Crystal & Space group & Case & Method & Remark & Result & measured \\
\hline
Sr$_2$AlNbO$_6$ & No. 87 & - & DFT (LDA) & - & computed E$_g$ (direct) 3.147 eV & - \\
AgAuSn$_8$ & No. 21 & - & MACE-MPA-0 (machine-learned potential) & - & E$_{form}$ -0.02 eV atom⁻¹ & - \\
monoclinic HfMo$_2$O$_8$ & No. 15 & biaxially strained by +2% in the (001) plane, cell otherwise fixed & r2SCAN+SOC & - & computed band gap E$_g$ 3.24 eV & - \\
Co$_4$Ni$_2$Al$_3$In$_3$ & No. 139 & - & DFT-r2SCAN & - & density ρ 8.040 g/cm^3; mean NN distance 2.574 angstrom; cell length a 4.254 angstrom; unit cell dimension c 17.77 angstrom; mean bond length at the Al site for 8-fold coordination 2.592 angstrom; mean bond length at the In site for 8-fold coordination 2.592 angstrom & - \\
MgZn$_3$Te$_2$SSe & No. 38 & - & r2SCAN+rVV10 & - & atomic volume 25.3 Å^3/atom & - \\
Li3TaO4 & C2/m & +1% biaxial strain in the (001) plane & DFT-r2SCAN & - & static dielectric constant κ 47.5 & - \\
RuRh$_2$ & No. 139 & - & DFT-HSE06 & - & computed band gap E$_g$ 0.00 eV & - \\
fluorite-type PtSn$_2$ & - & - & DFT-HSE06 & without LO-TO splitting & highest optical phonon frequency at Γ 147 1/cm & - \\
TaIr$_4$Al$_5$ & No. 123 & - & HSEsol & - & computed band gap E$_g$ 0.00 eV & - \\
CsRbSn2F6 & Amm2 & - & GW (G₀W₀@r2SCAN) & - & computed E$_g$ (direct) 4.491 eV & - \\
LiAlO$_2$ & No. 122 & - & DFT-r2SCAN & - & atomic volume 10.1 Å^3/atom & LiAlO2 (P41212): volume 10.43 Å³/atom (345 K, diffraction) \\
Fr$_3$ScF$_6$ & No. 87 & - & DFT-PBEsol & - & atomic volume 22.6 Å^3/atom & - \\
SrNiSiN & No. 129 & - & DFT-PBEsol & - & intrinsic resistivity at 300 K 41.2 μΩ-cm & - \\
Sr$_2$GaNbO$_6$ & No. 87 & - & DFT-HSE06 & without LO-TO splitting & highest optical phonon frequency at Γ 851 1/cm & - \\
MgGd3O & R-3m & - & HISS & - & atomic volume 23.5 Å^3/atom & - \\
Pb4Zn2S3Se3 & P3m1 & - & CAM-B3LYP & - & computed band gap E$_g$ 3.52 eV & - \\
Sc2RuAg2 & I4/mmm & - & DFT-PBEsol & - & atomic volume 17.2 Å^3/atom & - \\
TaAlSeCl$_4$ & No. 5 & using the TaGaSeCl$_4$ cell parameters & DFT (LDA) & - & computed E$_g$ (direct) 0.547 eV & - \\
W$_5$Ag & No. 65 & biaxially strained by +2% in the (001) plane, cell otherwise fixed & DFT-HSE06 & - & softest optical mode frequency at q = 0 (negative if unstable) -54.09 1/cm & - \\
Cd$_5$SnS$_5$Te & No. 156 & - & DFT-HSE06 & - & bulk modulus K 68 GPa & - \\
CdCN2 & R-3m & - & PET-OMAD-S (machine-learned potential) & - & E$_{form}$ 0.03 eV atom⁻¹ & - \\
Ti$_2$FeIr$_2$PtAl$_2$ & No. 115 & - & DFT-r2SCAN & - & density ρ 11.65 g/cm^3; mean NN distance 2.605 angstrom; cell length a 4.121 angstrom; unit cell dimension c 6.589 angstrom; mean bond length between the Pt site and its 14 nearest neighbours 2.839 angstrom & - \\
Ca$_2$SnGeSe$_4$ & No. 10 & biaxially strained by -2.25% in the (001) plane, cell otherwise fixed & DFT-PBEsol & - & softest optical mode frequency at q = 0 (negative if unstable) 56.72 1/cm & - \\
HfPb$_2$ & No. 63 & - & DFT (LDA) & - & D(E) averaged from about 0.2 eV below to about 0.2 eV above E$_F$ 0.390 states/eV per atom & - \\